Calculated properties

- Cd2 S1 Se1 in P-4m2, No. 115: PBE0@PBE theoretical E<sub>g</sub> 2.4 eV
- AlB2-type chromium diboride(11-20) surface, 7.4 Å film: CHGNet 0.3.0 (machine-learned potential) E<sub>surf</sub> 1.3 J m⁻²
- B1 C5 Li1(010) surface in Amm2, No. 38, 11.5 Å film: PBEsol+D3 ionisation energy 5.1 eV
- Mo1 S8 W3 in R3m, No. 160: PBE+D3(BJ) harmonic mean of the directional hole effective masses 0.648 m_e
- 2H-CuInO2 in P63/mmc, neutral Cu-on-In antisite, 32-atom cell: DFT (PBE) total magnetization of the cell 1.999 Bohr magnetons, highest spin moment of any atom 0.715 Bohr magnetons
- Bi1 In2 Sb1 in P4mm, No. 99, neutral indium-on-antimony antisite defect (In<sub>Sb</sub>), 32-atom cell, from the pure elements: vdW-DF-C09 (remark: doubtful: it includes the strain energy of another functional's geometry) energy of formation 0.4 eV
- Co1 Ir1 Ni1 Si6 in Imm2, No. 44, neutral silicon vacancy defect (Vac<sub>Si</sub>) (next to 1 Co, 1 Ir, 2 Ni and 6 Si), 36-atom cell: revPBE mean density of states in a window of roughly ±0.4 eV centred on E<sub>F</sub> 0.322 states/eV per atom
- Mg2PtSi in P63/mmc, (10-10) surface, 7.4 Å film: PET-OMat-S (machine-learned potential) E<sub>surf</sub> 1.3 J m⁻²
- chalcopyrite AGS in I-42d, No. 122: PBEsol+D3 atomic volume 21 Å³ per atom; vs measured: volume = 21.30 Å³/atom (diffraction)
- tetragonal chromium monoboride(110) surface in I4<sub>1</sub>/amd, No. 141, 5.1 Å film: revPBE (remark: doubtful) work function Φ 4.9 eV; vs measured: CrB (Cmcm): work function = 3.03 eV (298 K)
- zincblende SiGe(110) surface in F-43m, No. 216, 7.8 Å film, hydrogen-capped: DFT (PBEsol) electron affinity 3.4 eV
- skutterudite cobalt triarsenide, neutral arsenic vacancy defect (Vac<sub>As</sub>), 32-atom cell: r2SCAN meta-GGA theoretical HOMO-LUMO gap 0.000 eV
- B4 Fe2 Mo1(001) surface in Immm, No. 71, 18.8 Å film: DFT (PBEsol) mean density of states in a window of roughly ±0.2 eV centred on E<sub>F</sub> 0.510 states/eV per atom, spin polarization near E<sub>F</sub> -53.91 %, highest spin moment of any atom 1.639 Bohr magnetons
- Co1 Cr1 Fe1 Si1 in F-43m, No. 216: DFT (PBE) (remark: doubtful) formation energy per atom -0.2 eV/atom
- As3 In8 P1 Sb4 in P3m1, No. 156: DFT (PBEsol) mass per unit volume 5.562 g/cc, mean distance to the closest neighbouring atom 2.662 Å, unit-cell edge length a 8.859 Å, c 7.297 Å, average nearest-neighbor distance around As (CN = 4) 2.681 Å, average nearest-neighbor distance around P (CN = 4) 2.606 Å
- Ge3 Ta5 in Fmmm, No. 69, neutral germanium vacancy defect (Vac<sub>Ge</sub>) (9-fold site), 32-atom cell, Ta-rich: DFT (PBE) energy of formation 0.7 eV